Within r2SCAN+rVV10, TiMnTe₄ (P3̄m1) (-1.5% equibiaxial strain in (0001)) is found to have a magnetic moment per atom of 0.53 Bohr magnetons per atom.
Hf3TiO8 (R-3m) (at 8 GPa) was studied in GGA-PBEsol, where its hole effective mass (harmonic mean over directions) equals 0.731 m_e.
Lu₄ScTl₅ (P4/mmm) was studied in PET-OMat-S (machine-learned potential) (remark: doubtful: it relaxed to a cell whose proportions differ from the given one's by over 8%), where its average volume per atom equals 25.5 Å^3/atom.
cubic perovskite barium zirconate (-3% equibiaxial strain in (110)) was studied in vdW-DF-C09, where its average volume per atom equals 14.1 Å^3/atom. In experiments on unstrained BaZrO3 (Pm-3m), the volume is 14.73 Å³/atom (diffraction).
Within LAK, Mg₇Tl (P6̄m2) is found to have a formation energy from the elements of 0.05 eV atom⁻¹.
Within PET-OMat-S (machine-learned potential), Hf₃RhCo₄Ir₄ (P2/m) is found to have an arithmetic mean of the Voigt and Reuss shear moduli of 113.6 GPa, a Young's modulus (Voigt–Reuss–Hill average) of 289.2 GPa, an isotropic Poisson ratio (VRH) of 0.273, a longitudinal sound speed in the polycrystalline material of 4.794 km s⁻¹, a S-wave velocity of the polycrystalline material of 2.680 km s⁻¹ and a Debye temperature from elastic wave velocities of 365.4 K.
CsKNH₅ (Cm) was studied in SCAN, where its m_e* equals 1.01 m_e.
Within rev-vdW-DF2, Mo2O2ICl7 (P1) (-0.75% biaxial strain in the (100) plane) is found to have a strain energy of 0.649 meV per atom and a mean in-plane stress (negative in compression) of -0.390 GPa.